DFT results

glaserite-type K3YbV2O8 by r²SCAN -> volume 16.0 Å³ per atom; vs observed: volume 16.00 Å³/atom (293 K, diffraction)
NiPtO2 (R-3m) by r2SCAN+U -> bulk modulus 201 GPa
In2V2O7 (No. 8) by r2SCAN+U -> magnetic moment 0.18 μB per atom
FeGa2Se4 (No. 111) by r2SCAN shifted to the HSE06 gap -> calculated onset above band gap 0.07 eV, onset of direct absorption at 10 per μm 2.95 eV, direct absorption at 589 nm 0.016 per μm, efficiency of an ideal solar cell 0.5 μm thick by direct absorption 18.3 %